DFT results

We ran evGW0@r2SCAN on monoclinic ZrO2 in P21/c (-1.2% uniaxial strain along [010]) and found that its calculated band gap is 5.52 eV. In experiments on unstrained ZrO2 (P21/c), the band gap is 5.5 eV.

When BeCdGeS3O in P1 (-2% biaxial strain in the (010) plane) is calculated with mBJ, the calculated band gap is 3.15 eV.

We ran SCAN0 on Mg₂CdZnO₄ in P-4m2, #115 (external pressure of 2 GPa) and found that its calculated band gap is 3.90 eV.

When Ag₄SnGe in P1, #1 is calculated with HSEsol, the calculated band gap is 0.00 eV.

We ran r2SCAN on SrLaFe2O6 in Fm-3m and found that its calculated band gap is 0.00 eV.

When NbSO in Pm, #6 is calculated with HSE06+D3(BJ), the calculated band gap is 0.00 eV.

When Ca2CdI6 in P-31m is calculated with PBE0, the calculated band gap is 4.27 eV.

We ran LDA on BaSrMg₂Si₂ in P4mm, #99 and found that its calculated band gap is 0.00 eV.

When MgGa2GeN4 in I-42m (on the lattice of MgGa2SnN4) is calculated with TM, the calculated band gap is 1.57 eV.

When Sr₂Ag₂PSb in Amm2, #38 is calculated with PBEsol, the calculated band gap is 0.00 eV.

We ran HSEsol on WGe₅C₆ in C222, #21 (external pressure of 3 GPa) and found that its calculated band gap is 0.00 eV.

We ran GW (G0W0 from r2SCAN) on Co4P4SeS3 in R3 (+2.4% biaxial strain in the (10-10) plane) and found that its calculated band gap is 1.72 eV.